Calculated properties

r²SCAN predicts that orthorhombic Ni5Mn (No. 65) (under +1.12% shear between [100] and [010]) has a net magnetic moment μ of 1.2 μB/atom.
LDA predicts that tetragonal Zn2CoY3 (No. 123) has a net magnetic moment μ of 0.0 μB/atom.
rVV10 predicts that trigonal ReNb2ZrS8 (No. 156) (biaxial ε∥ = -1.6%, (0001) plane) (remark: doubtful: the cells may be in different spin or electronic states, so their differences needn't come from the stated change) has a net magnetic moment μ of 0.0 μB/atom.
LDA gives ScZrMn4 (F-43m) a net magnetic moment μ of 0.2 μB/atom.
LAK gives tetragonal Mn2La2O3S2 (No. 139) a net magnetic moment μ of 0.0 μB/atom.
r²SCAN predicts that rhombohedral SnVO2 (No. 166) has a net magnetic moment μ of 0.5 μB/atom.
PBEsol predicts that cubic RhAuMnHf (No. 216) has a net magnetic moment μ of 1.1 μB/atom.
r²SCAN predicts that tetragonal InCuTi2 (No. 123) (remark: doubtful) has a net magnetic moment μ of 0.5 μB/atom.
WC predicts that tetragonal Cu2PdFe (No. 99) (+2% strain applied along the [100] axis) has a net magnetic moment μ of 0.8 μB/atom.
HISS gives trigonal LiNi2 (No. 164) (remark: doubtful) a net magnetic moment μ of 0.5 μB/atom.
rVV10 gives CrAsS4 (C2/m) a net magnetic moment μ of 0.4 μB/atom.
HISS gives AgCuAsO4 (I-4) (+4.5% shear strain between [100] and [001]) a net magnetic moment μ of 0.1 μB/atom.
LDA predicts that CoNiCu4 (P4/mmm) has a net magnetic moment μ of 0.3 μB/atom.
In the lab, unstrained MnNi3 (Cu3Au type, Pm-3m) shows a saturation moment per atom of 1.1 μB (0 K, ordered). HSE06 predicts that L12 MnNi3 (Pm-3m) (+1% uniaxial strain along [110]) has a net magnetic moment μ of 1.5 μB/atom.
r²SCAN predicts that orthorhombic RhMnSrAs2 (No. 22) has a net magnetic moment μ of 0.0 μB/atom.
WC predicts that rhombohedral Mn3Mo2Si (No. 166) (in the Nb2Mn3Si lattice) has a net magnetic moment μ of 0.8 μB/atom.
r2SCAN+SOC gives trigonal MoTaS3Te (No. 156) (biaxial ε∥ = +2%, (0001) plane) (remark: doubtful: a missing or small moment may come from starting with too little spin, or none) a net magnetic moment μ of 0.0 μB/atom.
As measured, GaPtMn (P63/mmc) has a saturation moment per atom of 0.8767 μB (Ni2In type, powder, 4 K, VSM magnetometry). r²SCAN gives hexagonal GaPtMn a net magnetic moment μ of 1.4 μB/atom.
r²SCAN gives tetragonal SnCo2Y (No. 139) (in the YRh2Sn lattice) a net magnetic moment μ of 0.7 μB/atom.
PBEsol gives Sc3CoPt2 (P4/mmm) a net magnetic moment μ of 0.1 μB/atom.
Experimentally, SnCo2Mn (Fm-3m) has a saturation moment per atom of 1.27 μB. mBEEF gives cubic SnCo2Mn (No. 225) a net magnetic moment μ of 1.3 μB/atom.
HSE12s gives tetragonal GaIrMn (No. 107) (in the MnCoGa lattice) a net magnetic moment μ of 1.7 μB/atom.
EV93 predicts that cubic AgMoFr2I6 (No. 225) has a net magnetic moment μ of 0.3 μB/atom.
LDA gives tetragonal Fe2Pt5Ni (No. 139) (biaxial ε∥ = -2.4%, (001) plane) a net magnetic moment μ of 1.1 μB/atom.
r²SCAN predicts that tetragonal CdNiCo2N (No. 123) (in the Co2NiZnN lattice) has a net magnetic moment μ of 0.6 μB/atom.
PBEsol+SOC gives rhombohedral AlRuCl6 (No. 166) (remark: not the ground state) a net magnetic moment μ of 0.0 μB/atom.
PBEsol gives tetragonal CdMgEu10 (No. 139) a net magnetic moment μ of 6.3 μB/atom.
rVV10 predicts that monoclinic VF2Cl2 (No. 13) (P = 1.5 GPa) has a net magnetic moment μ of 0.2 μB/atom.
optB88-vdW gives trigonal Mo4HfSe10 (No. 164) (in the HfSn4Se10 lattice) a net magnetic moment μ of 0.0 μB/atom.
MN15-L gives L12 TiCo3 (Pm-3m) (-2.4% biaxial strain in the (111) plane) (remark: doubtful) a net magnetic moment μ of 0.7 μB/atom.
optB88-vdW predicts that cubic ZnAuRuV (No. 216) has a net magnetic moment μ of 0.4 μB/atom.
r2SCAN+rVV10 predicts that Cd2MnS3 (P63mc) (+1% biaxial strain in the (11-20) plane) (remark: not the ground state) has a net magnetic moment μ of 0.8 μB/atom.